First-principles data

Mg3La3Ir2Au [P31m], neutral La vacancy, 27-atom cell / DFT (r2SCAN) / mean density of states in a window of roughly ±0.4 eV centred on EF: 0.540 states/eV per atom
ZrW2CrN2 [P4mm] / SevenNet-0 (machine-learned potential) / atomic volume: 12.0 A^3/atom
In5N2PAs2 [#160], (11-20) surface plane, 3.9 Å film / hybrid DFT (HSE06) / calculated Eg^dir: 2.260 eV
Mg2La8In [#12], (001) surface plane, 7.6 Å film / DFT (r2SCAN) / mean nearest-neighbor separation: 3.216 Å / distance between the top and bottom atomic planes of the slab: 6.374 Å / shortest interatomic distance d_min: 3.058 Å
HfZrV4 [#216], neutral Zr-on-vanadium antisite, 24-atom cell / DFT (LDA) / mean density of states in a window of roughly ±0.4 eV centred on EF: 1.720 states/eV per atom
InGa3Al3N7 [R3m], neutral Al vacancy (site 1 of 3), 42-atom cell, from the pure elements / DFT (r2SCAN) / E_form: 8.94 eV
In3P2Sb [#36] / HISS+SOC / calculated Eg: 0.84 eV
PdNb2S2Se4 [C2/m], sheet, 2 layers / hybrid DFT (HSE06) (remark: doubtful) / work function: 5.43 eV
W3MoN4 [#31], (010) surface plane, 11.4 Å film / hybrid DFT (HSE06) / work function: 4.33 eV
CdInPSe [#160] / DFT (PBEsol) / heat of formation: -0.37 eV per atom
Pt6Ni5Al [#12], (100) surface plane, 19.4 Å film / DFT (PBEsol) / mean density of states in a window of roughly ±0.2 eV centred on EF: 1.353 states/eV per atom / DOS spin polarization near EF: -46.08 % / maximum spin magnetic moment on a single atom: 0.672 Bohr magnetons
Sc5ZrAu4 [#123] / SevenNet-l3i5 (machine-learned potential) / stiffness matrix element C44: 28.38 GPa / Poisson's ratio from the Hill-averaged bulk and shear moduli: 0.388 / polycrystalline P-wave velocity: 3.758 km s⁻¹ / shear sound speed (polycrystalline): 1.609 km s⁻¹ / elastic Debye temperature θD: 196.9 K
Ca2LaN2 [#166], neutral missing La atom, 35-atom cell, from the pure elements / r2SCAN+D4+SOC (remark: doubtful: it includes the strain energy of another functional's geometry) / E_form: 5.05 eV
TeBiCl [#36] / rev-vdW-DF2 / average electron effective mass: 0.18 mₑ; vs measured: TeBiCl (P63mc): electron mass = 0.2 m_e (doped, in the basal plane, Shubnikov-de Haas oscillations)
LaCrF6 [#225], (001) surface plane, 12.6 Å film / PBEsol+U / ionisation energy: 6.87 eV
CsCl-type LaAg [#221], (110) surface plane, 10.6 Å film / DFT (PBEsol) / work function: 2.86 eV